Formula  Space group  System  Method  Remark  Electron affinity χ [eV]  experiment
WSSe  P-3m1  two-dimensional structure, number of layers: 1  PBE+D3(BJ)  doubtful  3.94  -
Mo3Te2Se4  -  two-dimensional structure  WC  -  3.75  -
InGa5Se4S2  Cm  two-dimensional structure, 2-layer slab  PBE+D3(BJ)  doubtful  4.05  -
MgZn3O4  Cm  (010) surface, 4.9 Å film  LDA  -  4.32  -
ordered GeS0.75Se1.25  C2  (100) slab, 5.1 Å thick layer  LDA  -  4.80  -
W2MoS4Se2  -  neutral Se-on-W antisite (next to 4 S and 2 Se) in a sheet, 27-atom cell  PBE  doubtful  5.12  -
rock-salt sodium bromide  -  (110) slab, 10.5 Å thick layer  PBEsol  -  2.29  NaBr (Fm-3m): electron affinity = 0.4 eV (experimental parameter quoted from the review by Poole et al.)
In3PSb2  Imm2  (010) surface, 13.4 Å film  PBE  -  4.16  -
tetragonal BaO2  I4/mmm  (001) surface, 13.7 Å film  PBEsol  -  2.30  -
Bi2S2Se  -  two-dimensional structure  PBEsol  doubtful  5.05  -
ordered GaP0.8As0.2  Cm  (010) slab, 5.8 Å thick layer  PBEsol  -  5.05  -
ferroelectric orthorhombic zirconia  -  (100) slab, 10.6 Å thick layer  HSE06  doubtful: the cells may differ in a second way, such as a distortion that only some of them made, so their differences needn't come from the stated change  2.87  ZrO2 (phase not stated): electron affinity = 2.4 eV
InNbP2Br2  Pm  sheet, 1 layer  LDA  -  5.68  -
Ga2Al3P5  Cm  (010) surface, 5.8 Å film  LDA  -  5.29  -
TlIn2P3  P3m1  (11-20) slab, 8.4 Å thick layer  r2SCAN  -  4.09  -
rutile tin dioxide  P42/mnm  (001) slab, 4.9 Å thick layer  optB86b-vdW  -  6.01  SnO2 (P42/mnm): electron affinity = 4.8 eV
ordered Sn0.5Si0.5O2  I-4  (100) slab, 5.3 Å thick layer  PBE  -  5.21  -
InGaSSe  -  sheet  PBEsol  doubtful  3.98  -
Sb2STe2  C2/m  (010) surface, 4.1 Å film  PBE  -  3.66  -
GaAl2Sb3  -  (11-20)-oriented film, ~9 Å slab cut parallel to the {110} planes of the cubic parent structure  HSE06@PBE  -  3.86  -
AgCuCl2  P3m1  (11-20) slab, 5.9 Å thick layer  PBE  -  4.04  -
ordered W0.5Mo0.5Se0.5Te1.5  P21/m  two-dimensional structure, 2-layer slab  HSE06@PBE  -  3.59  -
HfSiC2  R3m  (11-20) surface, 6.6 Å film  PBE0@PBE  -  2.28  -
ordered AlTe0.5Se0.5  R3m  two-dimensional structure, 4-layer slab  PBE+D3(BJ)  doubtful  4.30  -